Calculated properties

## ordered Ge₀.₁₂₅Si₀.₈₇₅ in C2/m, neutral silicon vacancy (V_Si) (site 1 of 7), in the germanium-rich limit, using a cell of 32 atoms
LDA results
remark: doubtful: it includes the strain energy of another functional's geometry
ΔE_f: 3.02 eV

## ZrGeSi₂N₄O₂ in P1
MACE-MPA-0 (machine-learned potential) results
formation enthalpy: -1.40 eV per atom

## BaPb in Cmcm
PW91 results
mean density of states in a window of roughly ±0.2 eV centred on E_F: 0.430 states/eV per atom

## Bi₂O₂Te in I4/mmm, (101) facet, 3.8 Å thick
PBEsol results
ionization energy: 4.62 eV

## CrReO₄ in P4̄3m
r²SCAN+rVV10 results
largest atomic spin magnetic moment: 3.231 μB
experimental value: CrReO4 (C2/m): ordered moment 1.91 μB (for Cr, 2 K, neutron powder diffraction)

## YSc₅N₆ in C2/m, (100) facet, 14.6 Å thick
PET-OMAD-S (machine-learned potential) results
specific surface energy: 2.94 J/m2

## ordered Bi₂Se₀.₅Te₂.₅ in Pm, two-dimensional crystal, 2-layer
PBE+D3(BJ) results
energy of cleavage: 0.44 J/m2

## MgLa₂Ni₂ in P4/mbm, neutral nickel vacancy (V_Ni), 30-atom host supercell, chemical potentials taken from the elemental phases
r²SCAN+rVV10 results
remark: doubtful: it includes the strain energy of another functional's geometry
ΔE_f: 0.44 eV

## Zn₂GeS₄ in I4̄2m, (101) facet, 9.3 Å thick
LDA results
ionization energy: 6.37 eV

## Ti₃VO₈ in C222
LDA results
remark: doubtful: it includes the strain energy of another functional's geometry
formation enthalpy: -3.18 eV per atom

## SnGeSi in C2/m, (100) surface, 6.2 Å film, hydrogen-capped
PBEsol results
slab thickness between the outermost non-H nuclei: 4.054 Å
shortest distance between non-H atoms: 2.386 Å

## MgSiO₃ in C2/m, neutral oxygen vacancy (V_O) (next to 1 Mg and 2 Si), 30-atom host supercell, chemical potentials taken from the elemental phases
SCAN results
remark: doubtful: it includes the strain energy of another functional's geometry
ΔE_f: 7.12 eV